Benchmark for C4H8Cl2GeO2 (C2/c)

### Volume
| source | value | notes |
|---|---|---|
| r2SCAN+rVV10 | 10.96 Å³/atom | calculated |
| measured | 11.36 Å³/atom | 173 K, diffraction |